Computed values

crystal & space group & case & experiment & theory & cell volume per atom [A^3/atom] \\
\hline
Sc$_{2}$IrGa & Fm-3m, No. 225 & - & - & PET-OMAD-S (machine-learned potential) & 17 \\
Heusler ScCo$_{2}$Sn & - & at p = 15 GPa & ScCo2Sn (Fm-3m) at ambient pressure: volume 14.81 Å³/atom (diffraction) & r²SCAN & 14 \\